compound & space group & case & functional & result & expt. \\
\hline
PbHfO3 & I4/mcm & - & LDA & calculated E_gap 2.03 eV & PbHfO3 (perovskite, Pbam): band gap = 3.4 eV (optical measurement) \\
lithium carbodiimide (Li2CN2) & No. 139 & +1% biaxial strain in (001), no Poisson relaxation & optB88-vdW & CBM effective mass 0.84 m0 & - \\